DFT results

When In5As3Sb2 (I-4m2) is calculated with revPBE0, the theoretical energy band gap is 0.6 eV. In experiments on InAs0.6Sb0.4 (random alloy without CuPt ordering, F-43m), the band gap is 0.12 eV (film, 13 K, photoluminescence).

When V2W (C2/m) is calculated with HSE, the theoretical energy band gap is 0.0 eV.

When TaMoAu2 (#65) is calculated with GGA-PBEsol, the theoretical energy band gap is 0.0 eV.

When Sc6Sb2PS3 (#12) (on the lattice of Sc6As2PS3) is calculated with r²SCAN, the theoretical energy band gap is 0.0 eV.

We ran HSE on Mg2Zn3CdO6 (P1) and found that its theoretical energy band gap is 2.8 eV.

When beta-TiCu3 is calculated with HSE12, the theoretical energy band gap is 0.0 eV.

We ran HSE on Rb2Na2SeTe (#99) and found that its theoretical energy band gap is 2.7 eV.

When AgPt3 (Pmmm) is calculated with PBEsol+SOC, the theoretical energy band gap is 0.0 eV.

We ran PBEsol+D3 on InGaSTe (#164) (-1% biaxial strain in the (0001) plane) and found that its theoretical energy band gap is 0.0 eV.

We ran LAK on PtNi3Al4 (Im-3m) and found that its theoretical energy band gap is 0.0 eV.

When Ti2CSi MAX phase (+1.5% biaxial strain in the (0001) plane) is calculated with mBEEF, the theoretical energy band gap is 0.0 eV.

When Ca3Ti2O7 (I4/mmm) is calculated with HSE, the theoretical energy band gap is 3.4 eV. Experimentally, Ca3Ti2O7 (Cmc21) has a band gap of 3.94 eV (single crystal, 300 K, optical absorption).

We ran r²SCAN on CuBiS2 (#122) and found that its theoretical energy band gap is 0.2 eV. When CuBiS2 (Pnma) is measured, the band gap is 1.65 eV.

When TiNbMoZn (#99) (-3% uniaxial strain along [001], other dimensions held) is calculated with r²SCAN, the theoretical energy band gap is 0.0 eV.

When MgScPdCu (#216) is calculated with HSE12s, the theoretical energy band gap is 0.0 eV.

When Mg4CdZnO6 (#12) is calculated with r²SCAN, the theoretical energy band gap is 3.2 eV.